Computed values

Task: estimate the PET-OMAD-S (machine-learned potential) result for half-Heusler TiCoSb.
Answer: V/N 16.4 A^3/atom

Task: estimate the DFT (PBE) result for InAlPSb (space group P3m1).
Answer: heat of formation -0.22 eV per atom

Task: estimate the DFT (PBEsol) result for cubic Ni2CuSn (space group No. 225).
Answer: V/N 12.8 A^3/atom
As measured, it has a volume of 13.05 Å³/atom (diffraction).

Q: What does HSE06@PBE give for rutile GeO2 (space group P42/mnm) (+2% biaxial strain in the (001) plane)?
A: The calculated direct gap E_g,dir is 3.122 eV.
Experiment gives unstrained GeO2 (rutile, P42/mnm) a band gap of 4.68 eV (10 K, optical absorption).

Q: What does DFT (r2SCAN) give for wurtzite GaSb (space group P63mc) (-0.5% uniaxial strain along [11-20]) (remark: doubtful: the cell may not be fully relaxed)?
A: The calculated band gap is 0.44 eV.
When GaSb (P63mc) is measured, the band gap is 0.84 eV (nanostructure, monochromated valence EELS onset).

Task: estimate the DFT (PBE) result for tetragonal KSn2Cl5 (space group No. 140) (at a pressure of 2 GPa).
Answer: ε_s 46.4

Task: estimate the MACE-MPA-0 (machine-learned potential) result for trigonal Mo2Fe2NiSi4 (space group No. 156).
Answer: B_0 164 GPa

Q: What does DFT (LDA) give for anhydrite (CaSO4) (remark: doubtful)?
A: The directional harmonic mean hole mass ⟨1/m_h*⟩⁻¹ is 3.540 m_e.